| compound | space group | case | method | result | lab value |
|---|---|---|---|---|---|
| VMnB2 | Amm2 | - | DFT-PBEsol | ΔHf -0.69 eV/atom | - |
| Cd5PbS6 | Cm | - | DFT (r2SCAN) | conduction-band effective mass 0.31 m_e | - |
| gamma-Sn3N4 | - | - | HSE06@PBE | theoretical band-gap energy 1.54 eV | band gap 1.6 eV (powder, soft X-ray absorption and emission spectroscopy) |
| Pb2BiTaO6 | Amm2 | - | PET-OMat-S (machine-learned potential) | V/N 17.9 Å³ per atom | - |
| fluorite CaF2 | - | +1% isotropic strain within the (001) plane | HSE06@PBE | theoretical lowest direct bandgap 9.319 eV | unstrained CaF2 (Fm-3m): smallest direct gap 12.1 eV (far-UV reflectance) |
| AlBi2FeO6 | R3 | - | DFT-PBEsol | largest local magnetic moment (spin contribution) 3.915 μB | - |
| MnCo2Ge | Fm-3m | on the lattice of MnCo2Si | WC | theoretical band-gap energy 0.00 eV | unstrained MnCo2Ge (L21 Heusler, Fm-3m): band gap 0 eV (metallic, no gap) |
| CuPt-ordered Ga0.5Al0.5As | - | - | PET-OMat-S (machine-learned potential) | modulus of rigidity (Hill average) 39.73 GPa; aggregate Young's modulus Y (VRH) 98.49 GPa; Poisson's ratio (Hill) 0.240; HV (empirical estimate) 5.999 GPa; isotropic aggregate VP 5.180 km/s; isotropic aggregate VS 3.031 km/s | - |